DFT results

compound, symmetry, case, theory, remark, result, experiment
H8Ni3P2O12, P2_1/c, -, HSE06, -, theoretical band gap 5.23 eV, -
CsBe4As2P, C2/m, -, HSE06, -, theoretical band gap 0.63 eV, -
cubic Hf3N4, I-43d, +2.4% uniaxial strain along [111], GLLB-SC, -, theoretical smallest direct gap 2.302 eV, unstrained Hf3N4 (I-43d): band gap = 2.05 eV (soft X-ray absorption and emission spectroscopy)
Bi4SnTe4, C2/m, -, PET-OMat-S (machine-learned potential), -, energy of formation -0.09 eV per atom, -
Ti2MoGe2, P4/mbm, -, PET-OMAD-S (machine-learned potential), -, volume 15.2 Å³ per atom, -
MgSe, I-43m, -, GW (G0W0 from HSE06), -, onset of strong absorption (10 per μm) 5.776 eV; reflectance at 589 nm 8.706 %; refractive index at 589 nm 1.837; extinction coefficient at 589 nm 0.000; refractive index at 193 nm 2.767; extinction coefficient at 193 nm 0.399, MgSe (phase not stated): refractive index = 2.42 (at 589 nm)
Ti2S2SeTe, Pm, -, rVV10, -, theoretical band gap 0.00 eV, -
rock-salt MgS, Fm-3m, -, PBEsol, -, volume 17.4 Å³ per atom, volume = 17.61 Å³/atom (diffraction)
CaCu6As2, P4/mmm, -, r2SCAN, -, density of states within about 0.2 eV of the Fermi level 0.299 states/eV per atom, -
Pd4AgCuAl2, R-3m, -, EAM (force field), -, elastic constant C11 153.2 GPa; elastic constant C12 97.14 GPa; elastic constant C13 71.56 GPa; elastic constant C33 181.2 GPa; elastic constant C44 0.76 GPa, -
Ta3MoC4, Pm-3m, -, MS2, -, energy of formation -0.38 eV per atom, -
TaB, Fm-3m, -, PBEsol, -, volume 11.9 Å³ per atom, TaB (Cmcm): volume = 11.21 Å³/atom (diffraction)
FeCoPdNi, P2/m, "+1% biaxial strain in the (001) plane, other dimensions held", AM05, -, net moment 1.38 μB per atom, "unstrained FeCoPdNi (alloy, Fm-3m): saturation moment per atom = 1.453 μB (50 K, isothermal magnetization)"
C5H12N2S, P2_1/c, -, HSEsol, -, theoretical smallest direct gap 5.103 eV; hole mass (harmonic mean over directions) 3.190 m_e, -
Cu2CdSnSeS3, P1, -, PBEsol, -, energy of formation -0.41 eV per atom, -
In3GaTeSe2S, Pm, -, r2SCANh, -, theoretical band gap 1.51 eV, -
Na3NiO2, P4_2/mnm, ferromagnetic (001) planes stacked antiferromagnetically, r2SCAN, -, theoretical band gap 0.77 eV, -
HfSi4C4Sn, Cm, (001)-plane biaxial strain: +1.5%, r2SCAN, -, theoretical band gap 0.00 eV, -
HfOS, P2_13, -1.5% uniaxial strain parallel to [001], r2SCAN, without LO-TO splitting, top optical phonon 606 cm⁻¹, -
NbWCN, P3m1, at 12 GPa, r2SCAN, -, change in volume -3.382 %, -
AgGaTe2, F-43m, -, r2SCAN, -, volume 31.2 Å³ per atom, AgGaTe2 (I-42d): volume = 29.51 Å³/atom (diffraction)
GaVSe4, Pnc2, -, PET-OMAD-S (machine-learned potential), -, bulk modulus 75 GPa, -
CoVO4, Cmmm, (100)-plane biaxial strain: -1%, r2SCAN, -, "density of states within about 0.2 eV of the Fermi level 0.355 states/eV per atom; energy relative to the unstrained cell 4.029 meV/atom; mean in-plane stress, positive in tension -6.862 GPa", -
Ba2IrHgN, P4/mmm, -, r2SCAN+SOC, -, energy of formation -0.67 eV per atom, -
Cs3RbOBr2, Immm, -, HSE06, -, volume 42.1 Å³ per atom, -
Au2AlInO4, R-3m, lattice parameters set to Au2AlGaO4 values, r2SCAN, -, elastic constant C33 623.8 GPa; elastic constant C44 5.95 GPa; Poisson's ratio (Hill average) 0.422, -
Fe2Co3Cu3, P-4m2, -, LDA, -, net moment 1.21 μB per atom, -
RbAg2TlSe2, P-3m1, "P-3m1 configuration, 62% heteroatomic pairs", r2SCAN, -, theoretical band gap 0.68 eV, -
MoCo3SiGe3, P1, -, PBEsol, -, density of states within about 0.2 eV of the Fermi level 0.828 states/eV per atom, -
Be4CdSe5, P3m1, -, r2SCAN, -, hole mass (harmonic mean over directions) 0.578 m_e, -
Cs2TlAlCl6, Fm-3m, -, vdW-DF2, -, volume 32.2 Å³ per atom, -
Rb2SiF6, Fm-3m, -, LDA, -, theoretical smallest direct gap 7.029 eV, -